## TcO3 [Pm-3m]
PET-MAD-S 1.6 (machine-learned potential) results
bulk modulus: 227 GPa

## BaSnF4 [P4/nmm], -2.4% biaxial strain in the (001) plane
HSE06 results
theoretical smallest direct gap: 4.596 eV

## orthorhombic CoNiGeSi [Pmm2], biaxial ε∥ = -3%, (100) plane
PBEsol results
remark: doubtful: the average over energy may be far from the value at the Fermi level itself, and can even change the other way
density of states within about 0.2 eV of the Fermi level: 0.563 states/eV per atom

## rhombohedral Al₂PBi [R3̄m], using the Al₂PSb cell parameters
revPBE+D3(BJ) results
lowest optical phonon at the zone centre (negative if imaginary): 119.6 cm⁻¹

## SnSi3O8 [C2/m], -2% biaxial strain in the (010) plane
HSE06@PBE results
theoretical band gap: 5.73 eV

## PbZrSe₂Te, freestanding sheet
rVV10 results
energy of formation: -0.71 eV/atom

## zincblende SnC
MACE-MPA-0 (machine-learned potential) results
volume: 16.1 Å³/atom

## SbB3N4 [Pmm2]
LDA results
density of states within about 0.2 eV of the Fermi level: 0.206 states/eV per atom

## fcc Pd
optB88-vdW results
elastic constant C44: 62.78 GPa
Poisson's ratio (Hill average): 0.388
longitudinal speed of sound in a polycrystal: 4.462 km/s
transverse speed of sound in a polycrystal: 1.908 km/s
elastic Debye temperature: 258.9 K
measured: C44 71.73 GPa (single crystal, 300 K), Poisson's ratio 0.39 (296 K, annealed), longitudinal speed of sound 4540 m/s (fcc, 293 K), transverse speed of sound 1900 m/s (fcc), Debye temperature 270 K (resistivity, Bloch-Grüneisen fit, high-temperature value (theta/3 to theta))

## RuNiSi4 [R-3m]
vdW-DF-cx results
volume: 14.2 Å³/atom

## orthorhombic Sc₂InN₃ [Immm], biaxial ε∥ = -1.2%, (001) plane
HSE06 results
theoretical band gap: 2.19 eV

## orthorhombic V₄GaAlB₄ [Cmmm]
PBEsol results
volume: 10.0 Å³/atom

## NiSBr, freestanding sheet, using the CrSBr cell parameters
LDA results
theoretical band gap: 0.00 eV

## tetragonal CdHgBr₄ [P4̄m2]
LDA results
lowest optical phonon at the zone centre (negative if imaginary): 15.98 cm⁻¹

## Na2ZnGe [Cmcm]
PBE results
remark: doubtful
density of states within about 0.2 eV of the Fermi level: 0.083 states/eV per atom

## SnGe [F-43m]
PBE results
bulk modulus: 44 GPa

## monoclinic YAlO₃ [Cm]
PBE results
volume: 12.7 Å³/atom
measured: YAlO3 (P63/mmc): volume 12.34 Å³/atom (diffraction)

## hexagonal La₂Mn₂N₃Cl₃ [P6̄m2]
PBE results
density of states within about 0.2 eV of the Fermi level: 0.205 states/eV per atom
spin polarisation near the Fermi level: 15.52 %
largest spin moment on one atom: 3.942 μB

## rhombohedral BaAl₂PbO₆ [R32]
PET-OMAD-S (machine-learned potential) results
volume: 11.2 Å³/atom

## TaMoS2Se2 [P-6m2], -1.5% uniaxial strain along [1-100]
PBE+D3(BJ) results
density of states within about 0.2 eV of the Fermi level: 0.447 states/eV per atom
energy relative to the unstrained cell: 2.590 meV/atom
uniaxial stress, positive in tension: -2.764 GPa

## double perovskite Ba₂LuTaO₆
PBEsol results
lowest optical phonon at the zone centre (negative if imaginary): -77.46 cm⁻¹
mean electronic relative permittivity: 4.795
long-wavelength refractive index (mean over directions): 2.190
birefringence (extraordinary less ordinary index): 0.000

## Fe2Co2N [P4/mmm], -3.6% biaxial strain in the (001) plane, other dimensions held
PBE results
mean distance to the nearest neighbour: 1.978 Å
shortest distance from Co to its first shell of neighbours: 1.842 Å
longest distance from Co to its first shell of neighbours: 2.592 Å

## tetragonal PdNi₃Si₈ [P4/mmm]
WC results
theoretical band gap: 0.00 eV

## cuprite Cu₂O
PBE results
remark: without LO-TO splitting
top optical phonon: 620 cm-1
measured: highest zone-centre phonon 79 meV (Γ4- (Γ15-) mode)

## trigonal ScCu₂InO₄ [P3̄m1], +1% axial strain in the [11̄00] direction
PBE results
volume: 13.7 Å³/atom

## rhombohedral Li₂TaNbO₆ [R3̄], biaxial ε∥ = -2.4%, (0001) plane
PBEsol results
theoretical smallest direct gap: 3.050 eV

## layered LiNbO₂, -3.6% axial strain in the [0001] direction
HSEsol results
theoretical band gap: 2.34 eV

## monoclinic NbW₂Mo [Pm], +1.5% axial strain in the [100] direction
r2SCAN results
theoretical band gap: 0.00 eV

## BeO [P42/mnm], +2% biaxial strain in the (001) plane, other dimensions held
PBE results
lowest optical phonon at the zone centre (negative if imaginary): 197.0 cm⁻¹
mean electronic relative permittivity: 3.027
measured: unstrained BeO (wurtzite, P63mc): electronic permittivity 2.95

## trigonal MnZnO₂ [P3m1], +1.6% axial strain in the [11̄00] direction
PBEsol results
remark: not the ground state
net moment: 1.24 μB/atom

## orthorhombic GaSc₇N₈ [Pmm2]
SevenNet-0 (machine-learned potential) results
remark: without LO-TO splitting
top optical phonon: 683 cm-1

## PbSnAs2 [P-6m2]
PET-MAD-S 1.6 (machine-learned potential) results
volume: 30.3 Å³/atom